crystal & space group & case & functional & theoretical bandgap [eV] & observed \\
\hline
Al$_{2}$N$_{5}$Sc$_{3}$ & R-3m & - & evGW0@r2SCAN & 1.66 & - \\
SiTe$_{2}$ & C2/c & - & LDA & 0.17 & - \\
Br$_{2}$Cl$_{2}$Cs$_{2}$Zn & I4/mmm & - & HSE06 & 4.20 & - \\
rhombohedral GaLaO$_{3}$ & - & uniaxial strain ε = +3.6% along [1-100] & B1WC & 4.96 & unstrained GaLaO3 (Pnma): band gap 4.4 eV \\